* Ga2Al2As3Sb [R3m], neutral Ga vacancy (next to 4 As), 32-atom cell, from the pure elements: PBEsol formation energy 2.77 eV
* rutile-type ZrO2(1 0 0) [P4_2/mnm], film 4.9 angstroms in thickness: PBE conduction band minimum below the vacuum level 3.33 eV; vs measured: ZrO2 (phase not stated): electron affinity = 2.5 eV
* Zr2WMoAl12 [Pmmm]: PBEsol ΔHf -0.34 eV per atom
* InGa3Al2P2As4 [P1], neutral Al vacancy (site 1 of 4), 24 atoms/cell: r2SCAN (remark: doubtful: the moment doesn't fit the electron count, so bands are partly filled on this k-mesh) total magnetization of the cell 0.711 Bohr magnetons, maximum local spin moment 0.120 Bohr magnetons
* CaSb2 [Cmcm], (100) surface, 11.4 Å film: LDA density of electronic states g(E) within roughly 0.2 eV on either side of the Fermi level 0.472 states/eV per atom
* ScGe2NbO8 [I-4m2]: MACE-MPA-0+D3(BJ) (machine-learned potential) G_VRH 72.13 GPa, Young's modulus (Voigt–Reuss–Hill average) 193.3 GPa, elastic modulus C11 334.3 GPa, elastic modulus C12 86.74 GPa, elastic modulus C13 140.5 GPa, elastic modulus C33 437.6 GPa
* SnCdTe2 [R-3m], neutral Sn interstitial, 28-atom cell: PBEsol largest host-atom relaxation distance 0.882 Å
* ordered Zr0.25Ti0.75O2 [I-42m]: PBE average high-frequency dielectric constant 7.067
* In5GaAsSb5 [Cm]: r2SCAN ΔHf -0.24 eV per atom
* NbWS3Se [P3m1], As atom occupying a S lattice site (site 3 of 3), 16.7% As doping: PBE+D3(BJ) cell length a 3.259 Å, unit-cell edge length c 12.12 Å, mean dopant–neighbour distance over the 3 closest atoms 2.582 Å, relative variation of the volume per atom 0.190 %
* GeSiCSn(11-20) [P3m1], film 5.6 angstroms in thickness: PBE γ_surf 0.91 J/m2
* MoSeTe [P6_3mc], sheet, thickness of 3 layers: r²SCAN+rVV10 (remark: doubtful) conduction band minimum below the vacuum level 5.69 eV
* ZrSnS2TeSe, sheet: PBEsol avg. NN distance rNN 2.609 Å, out-of-plane distance between the outermost atoms 3.375 Å, cell length a 7.456 Å, length of lattice vector b 7.525 Å, mean Se–neighbor distance (3 nearest neighbors) 2.718 Å, mean Te–neighbor distance (3 nearest neighbors) 2.949 Å
* beta-LiAg(1 1 0) [Pm-3m], film 4.4 angstroms in thickness: PW91 work function Φ 3.37 eV
* TiTe2, sheet: PBEsol density of electronic states g(E) within roughly 0.4 eV on either side of the Fermi level 0.505 states/eV per atom
* ordered Sr0.75Ca0.25Pb3 [Im-3m]: r2SCAN mass density 9.303 g/cm³, avg. NN distance rNN 3.494 Å, cell length a 9.986 Å, mean Sr–neighbor distance (12 nearest neighbors) 3.546 Å, mean Ca–neighbor distance (12 nearest neighbors) 3.485 Å
* AlIn2Ga3N6 [C2/m]: PBE mass density 7.123 g/cm³, avg. NN distance rNN 2.118 Å, cell length a 5.387 Å, length of lattice vector b 9.406 Å, unit-cell edge length c 5.355 Å, β angle of the conventional unit cell 109.1 degrees
* zinc-blende InAs [F-43m], neutral As vacancy, 32 atoms/cell: PBE+D3(BJ) (remark: doubtful) total magnetization of the cell 0.244 Bohr magnetons, maximum local spin moment 0.029 Bohr magnetons
* beta-GaSe, sheet, thickness of 3 layers: MACE-MPA-0+D3(BJ) (machine-learned potential) cleavage energy Ecl 0.34 J/m2
* Cd3S2Se(0 1 0) [Imm2], film 18.8 angstroms in thickness: r2SCAN ionization potential 6.03 eV
* α-quartz GeO2: PBEsol mean atomic volume 13.6 A^3/atom; vs measured: volume = 13.54 Å³/atom (298 K, diffraction)
* GaTe [R3m], sheet, thickness of 2 layers: r²SCAN+D3(BJ) (remark: doubtful) ionization potential 5.10 eV; vs measured: GaTe (C2/m): ionisation energy = 4.95 eV
* Fe6Co5Ni(0 1 0) [Cmmm], film 17.8 angstroms in thickness: r²SCAN+rVV10 work function Φ 4.95 eV
* SnGeSe2 [P21/m], sheet, 1 layer: LDA conduction-band effective mass 0.17 mₑ
* HfZr2N3 [Immm]: PET-OMat-S (machine-learned potential) (remark: without LO-TO splitting) highest phonon wavenumber at q = 0 (without LO–TO splitting) 486 cm-1
* TaV2Nb3C6 [C2/m]: PET-OMAD-S (machine-learned potential) ΔHf -0.57 eV per atom
* VW2NbS8 [P3m1], neutral S-on-W antisite (site 2 of 2), 36-atom cell, from the pure elements: PBE+D3(BJ) formation energy 5.45 eV
* rutile-type WO2: PBE cell length a 4.992 Å, unit-cell edge length c 2.703 Å, mass density 10.64 g/cm³, avg. NN distance rNN 1.981 Å, separation of the closest pair of atoms 1.981 Å; vs measured: WO2 (MoO2 type, monoclinic, P21/c): density = 10.82 g/cm³ (X-ray)
* PdNi [R-3m], (10-10) surface, 4.7 Å film: PBE work function Φ 4.89 eV
* InGa2Al3N6 [Cm], Ge atom occupying an Al lattice site (site 3 of 3), 11.1% Ge doping: PBE cell length a 12.00 Å, length of lattice vector b 3.230 Å, unit-cell edge length c 7.693 Å, mean dopant–neighbour distance over the 4 closest atoms 1.927 Å, relative variation of the volume per atom 1.371 %
* inverse perovskite Ba3PbO [Pm-3m]: PBE (remark: doubtful) cell length a 5.512 Å, avg. NN distance rNN 2.985 Å, mean Ba–neighbor distance (2 nearest neighbors) 2.756 Å; vs measured: a = 5.459 Å (antiperovskite)
* YVO4 [I41/amd], (110) surface, 5.0 Å film: PBEsol ionization potential 7.57 eV